When SrAg2 (Imma) is measured, a = 4.817, b = 7.71, c = 8.263 Å (diffraction, on the paper's own axes). With PBE, we obtain for SrAg₂ (Imma) a lattice constant a of 4.849 Å, a lattice constant b of 7.771 Å, a lattice constant c of 8.390 Å, a density of 6.374 g/cm³, a mean distance to the nearest neighbour of 3.003 Å and a shortest distance from Sr to its first shell of neighbours of 3.349 Å.